With HSEsol, we obtain for Tl2AgAuTe4 (I-42m) a calculated energy gap of 0.28 eV.
With HSE, we obtain for I2La2S (R-3m) a calculated energy gap of 0.00 eV.
With HSE, we obtain for Cs2H4Pt (P4_2/mnm) a calculated energy gap of 4.39 eV.
With r²SCAN, we obtain for CsI3Sc (P6_3/mmc) a calculated energy gap of 0.00 eV.
Calculations on Au12S5Se2 (P2) with HSE yield a calculated energy gap of 1.92 eV.
With HSE, we obtain for MgN2Zn2 (P-3m1) a calculated energy gap of 1.46 eV.
Calculations on Cr2Mg3N6 (P1) with HSE yield a calculated energy gap of 1.53 eV.
With HSE, we obtain for AlBa2H7 (C2/c) a calculated energy gap of 4.00 eV.
With HSE, we obtain for strontium zirconium selenide (SrZrSe3) (Pnma) a calculated energy gap of 0.75 eV.
Calculations on anatase-type tin dioxide (I4_1/amd) with HSE yield a calculated energy gap of 3.48 eV. In the lab, SnO2 (P42/mnm) shows a band gap of 3.5 eV (approximate).
With HSE, we obtain for Rb2W3Mo3Te6 (P-6) a calculated energy gap of 0.38 eV.
With HSE, we obtain for Y3Ag3Sn2Se8 (R-3m) a calculated energy gap of 0.73 eV.
With HSE, we obtain for GeMgNa2Te4 (I-42m) a calculated energy gap of 0.87 eV.
With HSE, we obtain for cesium sulfide (Cs2S) (Pbca) a calculated energy gap of 2.89 eV.
Calculations on B4NTiY2 (P6_3/mmc) with r²SCAN yield a calculated energy gap of 0.00 eV.
With HSEsol, we obtain for AsIn2P (P-4m2) a calculated energy gap of 0.89 eV.
With r2SCAN+rVV10, we obtain for Bi2BrLuO4 (P4/mmm) a calculated energy gap of 1.80 eV.
With HSE, we obtain for I3Rb4SbSn (P3m1) a calculated energy gap of 0.50 eV.
With GGA-PBE, we obtain for Mn2(OH)3Br (R-3m) a calculated energy gap of 1.22 eV.
With HSE, we obtain for Cs3SbS4 (Cmc21) a calculated energy gap of 3.50 eV.
Calculations on Cs2KSb3 (C2) with HSEsol yield a calculated energy gap of 1.42 eV.
Calculations on cesium hexafluoroaurate (CsAuF6) (R-3) with HSE yield a calculated energy gap of 4.56 eV.
With HSE, we obtain for K2CuAuCl6 (P-1) a calculated energy gap of 0.58 eV.
Calculations on Li4NBr (R-3m) with r2SCAN+rVV10 yield a calculated energy gap of 2.19 eV.
With HSE, we obtain for LuAcWO6 (P6322) a calculated energy gap of 4.66 eV.
With GGA-PBE, we obtain for Zr (Pm-3n) a calculated energy gap of 0.00 eV. As measured, Zr (P63/mmc) has a band gap of 0 eV (a metal, no gap).
With HSE, we obtain for Ag2Cl6Hf (P-31c) a calculated energy gap of 3.89 eV.
With HSE, we obtain for Au2BaGeSe4 (I222) a calculated energy gap of 1.04 eV.
Calculations on As4CuMo4 (I4/m) with r²SCAN yield a calculated energy gap of 0.00 eV.
Calculations on thorium diselenide (ThSe2) (P-62m) with r2SCAN+rVV10 yield a calculated energy gap of 0.35 eV.
With r2SCAN+rVV10, we obtain for NiRuTaTe2 (P-1) a calculated energy gap of 0.00 eV.
With r2SCAN+rVV10, we obtain for Ga3K2 (I4/mmm) a calculated energy gap of 0.53 eV.